Calculated properties

Compound	Space group	Case	Theory	Remark	Result	experimental value
monoclinic SnZnO$_{3}$	Cm	-	PBE	-	cell volume per atom 12.8 Å³ per atom	-
fluorite-type SnO2	Fm-3m	-	rigid-ion Morse (force field)	without LO-TO splitting	highest optical phonon frequency at Γ 660 cm⁻¹	SnO2 (rutile, P42/mnm): highest zone-centre phonon 776 cm⁻¹ (B2g Raman)
tetragonal MoWGe$_{2}$Si$_{2}$	P4mm	+1% uniaxial deformation along [110]	PW91	-	mean density of states in a window of roughly ±0.2 eV centred on E$_{F}$ 0.154 states/eV per atom	-
cubic VO$_{2}$	Fm-3m	under an applied pressure of 6 GPa	MACE-MPA-0 (machine-learned potential)	-	lowest optical phonon frequency at Γ (imaginary shown as negative) 212.7 cm⁻¹	-
monoclinic ZnCdMg$_{2}$O$_{4}$	Pm	+2% equibiaxial strain in (001), other strain components zero	SevenNet-l3i5 (machine-learned potential)	-	ΔE vs. the undeformed cell 7.612 meV per atom; average in-plane stress (tensile positive) 4.391 GPa	-
orthorhombic PtZrSi$_{2}$	Pmn2$_{1}$	-	PBE	-	cell volume per atom 15.9 Å³ per atom	-
Pb2ZrTiO6	Pmm2	+4.5% biaxial strain in the (001) plane	r2SCAN	doubtful: the cells may differ in a second way, such as a distortion that only some of them made, so their differences needn't come from the stated change	electron effective mass m* 1.33 m_e	-
trigonal ordered HfS$_{1.5}$Se$_{0.5}$	P3m1	-	HSE06@PBE	-	calculated E$_{g}$ (direct) 2.336 eV	-
trigonal AlGa$_{2}$P$_{2}$As	P3m1	uniaxially strained by +2% along [1-100], zero transverse strain	HSE06@PBE	-	calculated E$_{g}$ (direct) 2.101 eV	-
rhombohedral CrTlS$_{2}$	R-3m	-	PET-OMat-S (machine-learned potential)	not the ground state	formation enthalpy -0.52 eV/atom	-
monoclinic Ni$_{2}$PdPt	Cm	spin-polarized, FM	PBEsol	-	cell volume per atom 12.7 Å³ per atom	-
Sb2OTe2	-	sheet, +0.75% biaxial strain in its plane	PBE	-	EA 3.70 eV	-
rhombohedral Sb$_{2}$Se$_{2}$Te	R3m	-	PET-OMat-S+D3(BJ) (machine-learned potential)	-	lowest optical phonon frequency at Γ (imaginary shown as negative) 49.57 cm⁻¹	-
NbS$_{2}$	-	2D form, ε$_{biax}$ = +1% in plane	PBEsol	-	vacuum work function 6.11 eV	-
ferroelectric LiNbO3	R3c	+2.4% biaxial strain in the (10-10) plane	PET-OMAD-S (machine-learned potential)	-	ΔE vs. the undeformed cell 8.539 meV per atom; average in-plane stress (tensile positive) 5.166 GPa	-
Mg3Hg3S5Se	P3m1	-	PET-OMAD-S (machine-learned potential)	-	lowest optical phonon frequency at Γ (imaginary shown as negative) -75.41 cm⁻¹	-
löllingite (FeAs$_{2}$)	-	at the lattice parameters of RuAs$_{2}$	LDA	-	Debye characteristic temperature from elastic data 469.2 K	unstrained FeAs2 (Pnnm): Debye temperature 510 K (single crystal, calorimetric, specific heat)
B2 CsI	-	under an applied pressure of 1.5 GPa	HSE06@PBE	-	calculated band gap E$_{g}$ 4.97 eV	CsI (Pm-3m) at ambient pressure: band gap 6.4 eV (host lattice of activated phosphor)
hexagonal Zn$_{3}$CdB	P6/mmm	under an applied pressure of 6 GPa	PBE	doubtful	mean density of states in a window of roughly ±0.2 eV centred on E$_{F}$ 0.268 states/eV per atom	-
orthorhombic CaLi$_{4}$B$_{2}$O$_{6}$	Pnnm	under biaxial strain of +1.5% in the (100) plane	PBE	-	d$_{max}$ from Ca to its first coordination shell 2.448 angstrom; strain along the (100) plane normal -1.116 %	-
GeSn5N8	Pm	-	optB88-vdW	-	cell volume per atom 16.4 Å³ per atom	-
Sc2InN3	Immm	-3% uniaxial strain along [010], other dimensions held	LDA	-	electron effective mass m* 0.40 m_e	-
trigonal Ga$_{5}$InP$_{6}$	P3m1	-	PBEsol	-	directionally averaged hole effective mass (harmonic mean) 0.304 m_e	-
trigonal PtSi$_{2}$C$_{2}$Sn	P3m1	-	rev-vdW-DF2	-	calculated density 7.954 g/cc; average distance from each atom to its closest neighbor 2.030 angstrom; cell length a 3.102 angstrom; length of lattice vector c 9.871 angstrom; average distance from the Pt site to the atoms in its nearest-neighbour shell 2.363 angstrom	-
monoclinic SnGeSSe	Pm	under biaxial strain of +1.5% in the (001) plane	r2SCAN+rVV10	-	cell length a 4.583 angstrom; b-axis length 3.933 angstrom; length of lattice vector c 11.03 angstrom; calculated density 5.051 g/cc; average distance from each atom to its closest neighbor 2.555 angstrom; min. S–1NN distance 2.430 angstrom	-
rhombohedral ordered MgS$_{0.5}$Se$_{0.5}$	R3m	-	LDA	-	calculated density 2.805 g/cc; average distance from each atom to its closest neighbor 2.456 angstrom; cell length a 4.056 angstrom; length of lattice vector c 19.90 angstrom; mean distance d$_{avg}$ of the 4 nearest atoms from the Mg site 2.486 angstrom	-
trigonal ZnCdMg$_{2}$Te$_{4}$	P3m1	P3m1-type order, 40% pairs of dissimilar atoms	PBEsol	-	cell length a 4.488 angstrom; length of lattice vector c 14.79 angstrom; calculated density 4.744 g/cc; average distance from each atom to its closest neighbor 2.733 angstrom	-
trigonal Ta$_{3}$Ti$_{3}$C$_{4}$Si$_{2}$	P3m1	-	SevenNet-l3i5 (machine-learned potential)	-	formation enthalpy -0.76 eV/atom	-
orthorhombic Fe$_{2}$TiSnH$_{2}$	Amm2	-	MACE-MPA-0 (machine-learned potential)	without LO-TO splitting	highest optical phonon frequency at Γ 1518 cm⁻¹	-
cubic MgO	Fm-3m	under biaxial strain of +2% in the (001) plane	PBEsol	-	directionally averaged hole effective mass (harmonic mean) 0.816 m_e; ΔE vs. the undeformed cell 6.869 meV per atom; average in-plane stress (tensile positive) 5.898 GPa	-
TaNiAl2	I-4m2	-1.5% uniaxial strain along [001]	PBE	-	cell volume per atom 14.7 Å³ per atom	-
MgZnO2	P-4m2	+5.4% shear strain between [110] and [001]	PBEsol	without LO-TO splitting	highest optical phonon frequency at Γ 602 cm⁻¹	-